Calculated properties

hafnium monoxide (HfO) (Pm-3m) was studied in r2SCAN, where its net magnetization equals 0.0 μ_B/atom.

I2 K1 O6 Rb1 (P2_1/c) was studied in r2SCAN, where its frequency of the highest optical mode at q = 0 neglecting LO–TO splitting equals 806 cm^-1.

Within r2SCAN, LuO (Fm-3m) is found to have a mean atomic volume of 13 A^3/atom.

Within r²SCAN+rVV10, K2 Na2 S3 Se3 (P1) is found to have a calculated band-gap energy of 1.0 eV.

B1 Ge1 Li1 O4 (I-4) was studied in HSE06, where its calculated E_g (direct) equals 7.11 eV, its crystal density equals 3.66 g/cc and its energy relative to the most stable decomposition products equals -26 meV per atom.

HfGeTe2Se (P21/m) (gap: G0W0, wavelength: 1064, thickness: 500) was studied in r²SCAN+rVV10 with independent particles and G0W0's gap, at long wavelengths, where its n(0) (IPA) equals 3.49 and its IPA birefringence Δn(0) in the static limit equals 0.511.

Br1 H1 O1 Zn1 (Pna2_1) was studied in r²SCAN+rVV10, where its net magnetization equals 0.0 μ_B/atom.

Within r2SCAN, cadmium indium sulfide (CdIn2S4) (P-3m1) is found to have a mean atomic volume of 25 A^3/atom. As measured, CdIn2S4 (Fd-3m) has a volume of 22.48 Å³/atom (diffraction).

Sr2Pb3 (P4/mbm) was studied in r2SCAN, where its crystal density equals 7.58 g/cc, its energy relative to the most stable decomposition products equals 11 meV per atom, its energy of cohesion equals 3.01 eV atom⁻¹ and its N(E_F) equals 0.50 per eV per atom.

Li1 O4 P1 Rb2 (Cmc2_1) was studied in r2SCAN, where its mean atomic volume equals 16 A^3/atom. Measurements on it find a volume of 15.45 Å³/atom (296 K, diffraction).

Within PBEsol, Mo1 Re1 Ti1 (P-3m1) (wavelength: 633, thickness: 10) is found to have a ⟨σ_abs⟩/V over the 400–700 nm band for a small sphere in H₂O of 9.9 μm² per μm³, a ⟨σ_abs⟩/V over the 700–1350 nm band for a small sphere in H₂O of 3.7 μm² per μm³ and an average interband ε_2 from 800 to 2500 nm of 44.6.

BaHg2 (Imma) was studied in r²SCAN+rVV10, where its enthalpy of formation equals -0.6 eV atom⁻¹.

scandium borate (ScBO3) (C2/c) was studied in r2SCAN, where its net magnetization equals 0.0 μ_B/atom.

C2 O2 Tl1 (C2/m) was studied in r²SCAN+rVV10, where its crystal density equals 5.68 g/cc, its energy relative to the most stable decomposition products equals 290 meV per atom and its energy of cohesion equals 5.36 eV atom⁻¹.

As1 Cd2 Te1 Tl1 (P3m1) was studied in r²SCANh, where its mean atomic volume equals 30 A^3/atom.

Au1 Sn1 Y1 (P6_3mc) (treated as non-magnetic) was studied in r2SCAN, where its enthalpy of formation equals -0.9 eV atom⁻¹.

Within PBEsol, Li2 O5 Sc3 (C2/m) is found to have a crystal density of 3.81 g/cc and a N(E_F) of 0.21 per eV per atom.

Within r2SCAN, Rb2NaLu3F12 (P21/m) is found to have a crystal density of 4.89 g/cc, an energy relative to the most stable decomposition products of 99 meV per atom and an energy of cohesion of 5.31 eV atom⁻¹.

Within r2SCAN, N2 Nb1 Sr1 (P4/nmm) is found to have an enthalpy of formation of -1.2 eV atom⁻¹.

germanium monotelluride (GeTe) (P6_3mc) was studied in optB86b-vdW, where its enthalpy of formation equals -0.1 eV atom⁻¹. Measurements on GeTe (R3m) find a formation enthalpy of -7.8 kcal/mol (298 K).

Within r2SCAN, LiRu2Ir (P3m1) is found to have a net magnetization of 0.0 μ_B/atom.

B1 Pt3 Th1 (P4mm) was studied in PBEsol, where its logarithmically averaged phonon energy ħω_log equals 14.0 meV, its London penetration depth λ_L in the clean limit equals 53 nm, its superconducting coherence length in the clean limit equals 928 nm and its electron–phonon coupling constant times mean square phonon energy equals 260 meV².

K4OBr2 (I4/mmm) was studied in the Bethe-Salpeter equation (on r²SCAN's bands), where its BSE binding energy of the lowest singlet exciton equals 0.684 eV, its energy separation from S_1 to the first bright excitonic state equals 414 meV, its first bright exciton's total oscillator strength equals 0.14 per nm³ and its singlet–triplet energy gap ΔE_ST equals 20.5 meV.

Within isotropic Eliashberg theory in r²SCAN, H1 Li1 Pd1 (I4_1md) is found to have an isotropic Eliashberg T_c (r2SCAN) of 2.4 K.